First-principles data

PBE gives Al₃PAs₂ in Imm2 (remark: doubtful) an electron effective mass of 0.33 m_e. PBE+U predicts that BaTb₂Co₂O₇ in C2/m has a volume of 12 Å³/atom. RPBE gives Hf₃Zr₄Sn in Pmm2 a calculated band gap of 0.0 eV. In experiments on unstrained Si3N4 (cubic spinel, Fd-3m), the band gap is 4.8 eV (powder, soft X-ray absorption and emission spectroscopy). HSE06@PBE predicts that β-Si₃N₄ (+1.2% uniaxial strain parallel to [11̄00]) has a calculated smallest direct gap of 5.975 eV. PBE predicts that NbCrGe in P6̄2m has a density of states within about 0.2 eV of the Fermi level of 0.562 states/eV per atom. PBE+SOC gives a two-dimensional structure of WMo₃SSe₇ (isotropic in-plane strain of +1%) a calculated smallest direct gap of 1.192 eV. PBE gives Ga2AsSb in P3m1 (+3% biaxial strain in the (0001) plane) an energy relative to the unstrained cell of 16.83 meV/atom and a mean in-plane stress, positive in tension of 3.132 GPa. r²SCAN gives TaW₂Mo₂ in C2/m ((001)-plane biaxial strain: +1.6%) a volume of 16 Å³/atom.